* Li3Sb (space group Fm-3m): PET-OMAD-S (machine-learned potential) (remark: without LO-TO splitting) top optical phonon 345 cm-1
* hexagonal MoN3Ta2 (space group P-6): MACE-MPA-0 (machine-learned potential) (remark: without LO-TO splitting) top optical phonon 467 cm-1
* tetragonal BiIn4P3 (space group I-42m): DFT-PBEsol (remark: without LO-TO splitting) top optical phonon 312 cm-1
* tetragonal AlCoCuTi (space group P4mm): DFT-PBEsol (remark: without LO-TO splitting) top optical phonon 324 cm-1
* trigonal CN2NbZr2 (space group P3m1): PET-OMAD-S (machine-learned potential) (remark: without LO-TO splitting) top optical phonon 619 cm-1
* GaN, (0001) biaxial strain, ε = -2.25%: DFT-PBEsol (remark: without LO-TO splitting) top optical phonon 699 cm-1; vs expt.: unstrained GaN (P63mc): highest zone-centre phonon = 692 cm⁻¹ (300 K, inelastic x-ray scattering)
* trigonal CSc2 (space group P-3m1), lattice parameters set to Ta2C values: PET-OMAD-S (machine-learned potential) (remark: without LO-TO splitting) top optical phonon 566 cm-1
* tetragonal Al2GeMgN4 (space group I-4): PET-OMAD-S (machine-learned potential) (remark: without LO-TO splitting) top optical phonon 704 cm-1